DFT results

* Ga1 N1 (No. 160): HSE06 calculated least direct gap 3.13 eV; vs measured: Ga1 N1 (wurtzite, P63mc): band gap = 3.4 eV (at Γ)
* rhombohedral YOF (No. 166): HSE06 calculated least direct gap 6.66 eV; vs measured: band gap = 7.2 eV (powder)
* S1 Se3 Zn4 (No. 215): r²SCANh calculated least direct gap 2.63 eV, calculated band gap with spin-orbit coupling 2.52 eV, density 5.02 g/cm³, energy above competing phases 8 meV/atom
* LiBe2BO4 (Pc): r2SCAN calculated least direct gap 8.16 eV
* HgMo2Te4 (R-3m): HSE06+D3 calculated least direct gap 1.71 eV, density 8.97 g/cm³, energy above competing phases 25 meV/atom
* Cu10 Mn3 S8 (No. 9): HSE06 calculated least direct gap 1.99 eV
* cubic BaZrO₃: HSE06 calculated least direct gap 4.97 eV, calculated band gap with spin-orbit coupling 4.66 eV; vs measured: smallest direct gap = 4.86 eV (cubic perovskite, UV-visible transmittance), band gap = 4.74 eV (cubic perovskite, UV-visible transmittance)
* Gd5Sc3O12 (P1): HSE06 calculated least direct gap 5.97 eV, calculated band gap with spin-orbit coupling 5.88 eV
* Al4 As5 Ga1 (No. 82): HSE06 calculated least direct gap 2.56 eV
* Al1 N1 O2 Si1 (No. 29): HSE06 calculated least direct gap 4.63 eV
* As1 P1 Zn2 (No. 29): HSE06 calculated least direct gap 1.59 eV, density 5.30 g/cm³, energy above competing phases 53 meV/atom
* B4 H7 N3 O5 (No. 4): HSE06+D3 calculated least direct gap 6.51 eV, density 1.75 g/cm³, energy above competing phases 76 meV/atom
* CaTa2O6 (P-31m): HSE06 calculated least direct gap 5.87 eV, calculated band gap with spin-orbit coupling 5.84 eV; vs measured: CaTa2O6 (phase not stated): band gap = 4.0 eV
* Ca1 O6 Si1 Te1 (No. 163): r2SCAN calculated least direct gap 4.46 eV
* O4 Sc1 Ta1 (No. 12): r²SCAN0 calculated least direct gap 7.02 eV, density 5.95 g/cm³, energy above competing phases 33 meV/atom
* In2AlSb3 (I-4m2): HSE06 calculated least direct gap 0.93 eV, calculated band gap with spin-orbit coupling 0.69 eV
* Si5N6 (P21/m): r2SCAN calculated least direct gap 2.01 eV
* Fr2Mg2(SO4)3 (P213): HSE06 calculated least direct gap 7.54 eV, calculated band gap with spin-orbit coupling 7.51 eV, density 4.78 g/cm³, energy above competing phases 0 meV/atom
* Ag2Zn2GeSiTe6 (P21): r2SCAN calculated least direct gap 1.39 eV
* Ge1 Pb1 Sn1 Te3 (No. 8): r2SCAN calculated least direct gap 0.86 eV
* B1 Te1 (No. 164): HSE06+D3 calculated least direct gap 3.09 eV, density 5.85 g/cm³
* K5 Se2 Te1 (No. 87): HSE06+D3 calculated least direct gap 1.07 eV, calculated band gap with spin-orbit coupling 0.84 eV, density 3.26 g/cm³, energy above competing phases 10 meV/atom
* LiGaWMo2O8 (Cmc21): HSE06 calculated least direct gap 2.62 eV, calculated band gap with spin-orbit coupling 2.60 eV, density 7.09 g/cm³, energy above competing phases -4 meV/atom
* Cu1 K1 O2 (No. 12): r²SCAN+U calculated least direct gap 1.62 eV